DFT results

## monoclinic Tl3Ga3Se5Te [#8]
r2SCAN+rVV10 results
calculated smallest direct gap: 0.510 eV

## rhombohedral sodium nitrate [#160]
GW (G₀W₀@PBE) results
calculated smallest direct gap: 6.457 eV

## cubic lanthanum aluminate [#221], +1.5% uniaxial strain parallel to [110]
GW (G₀W₀@PBE) results
calculated smallest direct gap: 4.750 eV
experimental value: unstrained LaAlO3 (perovskite, R-3c): band gap = 5.6 eV

## Li2BaTa2O7 [I4/mmm], +1.5% uniaxial strain along [110]
r²SCAN results
calculated smallest direct gap: 2.999 eV

## PbTiO3 [Amm2]
GW (G₀W₀@PBE) results
calculated smallest direct gap: 3.968 eV

## ordered InSe0.5S0.5, two-dimensional (2D) nanosheet, under an in-plane biaxial strain of -1%
HSE03 results
calculated smallest direct gap: 2.443 eV

## zinc-blende cadmium sulfide [#216], -1.5% equibiaxial strain in (111)
HSE06@PBE results
calculated smallest direct gap: 1.891 eV
experimental value: unstrained CdS (sphalerite, F-43m): band gap = 2.42 eV (298 K)

## cubic aluminum phosphide [#216], constrained to the AlAs lattice
PBE results
calculated smallest direct gap: 2.325 eV
experimental value: unstrained AlP (F-43m): smallest direct gap = 3.6 eV (298 K, at zone centre)

## trigonal barium chloride [#164]
HSE06@PBE results
calculated smallest direct gap: 6.324 eV

## Hf2ZrTiO8 [Pmm2], at 4.5 GPa
HSE03 results
calculated smallest direct gap: 4.114 eV

## zinc-blende gallium arsenide, uniaxial [111] strain of -4.5%, laterally clamped
revPBE results
calculated smallest direct gap: 0.273 eV
experimental value: unstrained GaAs (zincblende, F-43m): band gap = 1.4 eV

## Cd5ZnTe6 [P3m1]
LDA results
calculated smallest direct gap: 0.641 eV

## NaCl-type lithium iodide
LDA results
calculated smallest direct gap: 4.495 eV
experimental value: band gap = 6.0 eV

## GaB4N3As2 [Cm]
GFN1-xTB (tight binding) results
remark: doubtful: it relaxed to a cell whose proportions differ from the given one's by over 8%
calculated smallest direct gap: 1.165 eV

## trigonal Li2SnN2 [#164]
GW (G₀W₀@LDA) results
calculated smallest direct gap: 3.354 eV

## cubic calcium titanate
PBE results
calculated smallest direct gap: 2.322 eV
experimental value: CaTiO3 (orthorhombic perovskite, Pnma): smallest direct gap = 3.5 eV (Gamma-Gamma, approximate)

## w-BN [P63mc], -3% uniaxial strain along [11-20], other dimensions held
PBE+D3 results
calculated smallest direct gap: 8.032 eV
experimental value: BN (hexagonal (layered), P63/mmc): smallest direct gap = 6.42 eV (film, 300 K, photocurrent excitation spectroscopy)

## monoclinic Ga3P2As [#9], -1% equibiaxial strain in (001)
GLLB-SC results
calculated smallest direct gap: 2.447 eV

## B1 lanthanum nitride
HSE06 results
calculated smallest direct gap: 0.807 eV

## tetragonal lanthanum tantalate [#123], constrained to the LuTaO4 lattice
HSE06 results
calculated smallest direct gap: 2.990 eV

## tetragonal barium orthostannate [#139]
HSE06@PBE results
calculated smallest direct gap: 4.279 eV

## CaGa4O7 [C2/c], -1% uniaxial strain along [001]
HSE06@PBE results
calculated smallest direct gap: 4.137 eV

## tetragonal Ca2ZrSnO6 [#123], pressurized to 10 GPa
HSEsol results
calculated smallest direct gap: 5.162 eV

## monoclinic ScInAlN3 [#12], -3.6% equibiaxial strain in (100)
WC results
calculated smallest direct gap: 2.683 eV

## rhombohedral ordered Hg0.2Zn0.8S [#160], +1% uniaxial strain parallel to [1-100]
revPBE results
calculated smallest direct gap: 1.218 eV

## tetragonal HfSn3O8 [#111], pressurized to 2 GPa
HSE06@PBE results
calculated smallest direct gap: 3.457 eV

## rhombohedral ordered Al1.5Ga0.5S3 [#146]
LDA (VWN) results
calculated smallest direct gap: 1.908 eV

## tetragonal SrTiO3 [I4/mcm], -3% biaxial strain in the (001) plane, other dimensions held
AM05+U results
calculated smallest direct gap: 2.557 eV
experimental value: unstrained SrTiO3 (perovskite, I4/mcm): band gap = 3.26 eV (single crystal, 3 K, optical absorption)

## zinc-blende InP [F-43m], +1.2% biaxial strain in the (110) plane
HSE06 results
calculated smallest direct gap: 0.903 eV
experimental value: unstrained InP (sphalerite, F-43m): band gap = 1.35 eV (at Γ)

## monoclinic MgPb4S3Se2 [#8]
HSE06@PBE results
calculated smallest direct gap: 1.490 eV

## trigonal Sc2GaN3 [#164]
PBE results
calculated smallest direct gap: 2.007 eV

## cubic double perovskite ScPb2SbO6
HSEsol results
calculated smallest direct gap: 3.790 eV